{"formula": "Fe2CoPt3Ni2", "sg": "Pmmm", "xc": "optB88-vdW", "electronic density of states near the Fermi level (within about 0.2 eV) [states/eV per atom]": 0.683, "DOS spin polarization near E_F [%]": -44.08, "largest atomic spin magnetic moment [Bohr magnetons]": 2.929}
{"formula": "Pb2SnTiO6", "sg": "#25", "xc": "SevenNet-0 (machine-learned potential)", "G_Hill [GPa]": 30.41, "E_VRH [GPa]": 78.57, "ν_VRH": 0.292, "longitudinal wave speed c_L in a polycrystal [km s⁻¹]": 3.730, "aggregate shear-wave velocity V_S [km s⁻¹]": 2.022, "θ_D from elastic constants [K]": 271.7}
{"formula": "LiY3S3TeSe", "sg": "#174", "xc": "SevenNet-0 (machine-learned potential)", "atomic volume [Å³/atom]": 38}
{"formula": "AgHgN", "sg": "#187", "xc": "SevenNet-l3i5 (machine-learned potential)", "remark": "doubtful: the cell is unstable against strain in DFT", "K_0 [GPa]": 73}
{"formula": "KNbO3", "sg": "P4mm", "xc": "GGA-PBE", "remark": "doubtful: it includes the strain energy of another functional's geometry", "total-energy difference E − E_Amm2 [meV per atom]": 2.07}
{"formula": "MgZnSe2", "sg": "P63mc", "case": "+2.4% biaxial strain in the (0001) plane", "xc": "PET-OMat-S+D3(BJ) (machine-learned potential)", "remark": "without LO-TO splitting", "maximum zone-center phonon frequency (no LO-TO splitting) [1/cm]": 318}
{"formula": "Ga2Al4NAs5", "sg": "#156", "xc": "GGA-PBEsol", "enthalpy of formation [eV per atom]": -0.3}
{"formula": "cooperite (platinous sulfide)", "case": "(001)-plane biaxial strain: +0.75%", "xc": "r²SCAN", "E(ε) − E(0) [meV per atom]": 1.122, "mean biaxial stress (tension positive) [GPa]": 1.283}
{"formula": "LaYCo4P4", "sg": "#12", "case": "(001)-plane biaxial strain: -1%", "xc": "GGA-PBE", "unit cell dimension a [Å]": 10.31, "lattice parameter b [Å]": 3.861, "unit cell dimension c [Å]": 7.838, "calculated density [g/cm³]": 6.734, "mean nearest-neighbour (NN) spacing [Å]": 2.388, "shortest Co nearest-neighbour distance [Å]": 2.228}
{"formula": "silicon(IV) oxide", "sg": "#180", "case": "(0001)-plane biaxial strain: -1.2%", "xc": "DFT-LDA", "calculated smallest valence-to-conduction band gap at the same k-point [eV]": 5.669, "observed": "unstrained SiO2 (P42/mnm): optical gap 8.75 eV (single crystal, 290 K, optical absorption threshold)"}
{"formula": "InAg4Cd2Sn", "sg": "#166", "xc": "r2SCAN+rVV10", "calculated VBM–CBM gap [eV]": 0.0}
{"formula": "FeSi-type manganese silicide", "case": "(001)-plane biaxial strain: -0.5%", "xc": "GGA-PBE", "atomic volume [Å³/atom]": 12, "observed": "unstrained MnSi (P213): volume 11.82 Å³/atom (diffraction)"}
{"formula": "SnCdO2", "sg": "#99", "case": "under 4 GPa", "xc": "PBE+D3(BJ)", "unit cell dimension a [Å]": 3.887, "unit cell dimension c [Å]": 4.041, "calculated density [g/cm³]": 7.156, "mean nearest-neighbour (NN) spacing [Å]": 2.187}
{"formula": "cobalt monoaluminide", "sg": "#166", "xc": "GGA-PBEsol", "net spin moment [μB per atom]": 0.3}
{"formula": "Sr3VSnO7", "sg": "#107", "xc": "PBE+U", "largest atomic spin magnetic moment [Bohr magnetons]": 0.980}
{"formula": "ordered Cs0.5Rb0.5Au", "sg": "#123", "xc": "GGA-PBE", "atomic volume [Å³/atom]": 39}
{"formula": "YOs4P12", "sg": "Im-3", "xc": "GGA-PBE", "remark": "doubtful: it includes the strain energy of another functional's geometry", "enthalpy of formation [eV per atom]": -0.6}
{"formula": "WCrB8", "sg": "#12", "case": "+3.6% (001) biaxial strain, out-of-plane dimension fixed", "xc": "GGA-PBE", "mean nearest-neighbour (NN) spacing [Å]": 1.880, "shortest B nearest-neighbour distance [Å]": 1.790, "largest B–ligand distance in the first coordination shell [Å]": 2.361}
{"formula": "Mn3PtN", "sg": "#115", "case": "-3.6% (001) biaxial strain, out-of-plane dimension fixed", "xc": "PET-OMat-S (machine-learned potential)", "remark": "doubtful", "E(ε) − E(0) [meV per atom]": 25.22, "mean biaxial stress (tension positive) [GPa]": -9.176}
{"formula": "3R-silver nickel oxide", "sg": "#166", "case": "ε_[11-20] = -0.8%, uniaxial", "xc": "GGA-PBE", "unit cell dimension a [Å]": 2.967, "unit cell dimension c [Å]": 18.51, "calculated density [g/cm³]": 7.059, "mean nearest-neighbour (NN) spacing [Å]": 1.995, "shortest Ni nearest-neighbour distance [Å]": 1.955, "largest Ni–ligand distance in the first coordination shell [Å]": 1.982, "observed": "unstrained AgNiO2 (R-3m): a = 2.939, c = 18.37 Å (diffraction)"}
{"formula": "Cs2LiGaCl6", "sg": "#123", "xc": "SevenNet-l3i5 (machine-learned potential)", "G_Hill [GPa]": 10.33, "E_VRH [GPa]": 25.17, "second-order elastic constant C11 [GPa]": 37.06, "second-order elastic constant C12 [GPa]": 14.38, "second-order elastic constant C13 [GPa]": 8.92, "second-order elastic constant C33 [GPa]": 13.95}
{"formula": "CoCu", "sg": "#194", "case": "ε_[1-100] = +0.8%, uniaxial", "xc": "MACE-MPA-0 (machine-learned potential)", "E(ε) − E(0) [meV per atom]": 0.440, "σ (uniaxial, tension positive) [GPa]": 1.552}
{"formula": "MnP-type iron(III) phosphide", "sg": "#62", "xc": "GGA-PBEsol", "largest atomic spin magnetic moment [Bohr magnetons]": 0.580, "observed": "ordered moment 0.41 μB (MnP type, for Fe, double-helix order)"}
{"formula": "ordered Mg0.5Zn0.5SiN2", "sg": "#4", "case": "ε_[100] = +0.8%, uniaxial", "xc": "GGA-PBEsol", "atomic volume [Å³/atom]": 11}
{"formula": "TiMo2NbO8", "sg": "Pmmm", "xc": "PET-OMat-S (machine-learned potential)", "remark": "doubtful: it relaxed to a cell whose proportions differ from the given one's by over 8%", "minimum optical phonon frequency ω_min at the Γ point (imaginary modes negative) [1/cm]": -154.0}
{"formula": "Ni3Ag3Sn2", "sg": "#25", "xc": "PET-OMat-S (machine-learned potential)", "atomic volume [Å³/atom]": 16}
{"formula": "ordered CdS0.25Se0.25Te0.5", "sg": "#6", "case": "under 1 GPa", "xc": "DFT-LDA", "atomic volume [Å³/atom]": 29}
{"formula": "Nb5C6", "sg": "#193", "case": "applied [11-20]–[0001] shear of +5.4%", "xc": "PET-OMat-S (machine-learned potential)", "E(ε) − E(0) [meV per atom]": 13.10, "shear stress σ_s [GPa]": 6.412}
{"formula": "ordered WSe1.75Te0.25", "sg": "#156", "case": "(0001)-plane biaxial strain: +3%", "xc": "GFN1-xTB (tight binding)", "directional harmonic mean hole mass ⟨1/m_h*⟩⁻¹ [m0]": 0.596, "E(ε) − E(0) [meV per atom]": 19.64, "mean biaxial stress (tension positive) [GPa]": 5.265}
{"formula": "HfTi2VO8", "sg": "#6", "case": "ε_[100] = +1.6%, uniaxial", "xc": "BLYP", "net spin moment [μB per atom]": 0.1}
{"formula": "Ti2NbN3", "sg": "#12", "xc": "GGA-PBEsol", "calculated VBM–CBM gap [eV]": 0.0}
{"formula": "AlBNP", "sg": "#156", "xc": "GGA-PBEsol", "remark": "doubtful", "average high-frequency dielectric constant": 7.504, "mean long-wavelength refractive index": 2.739}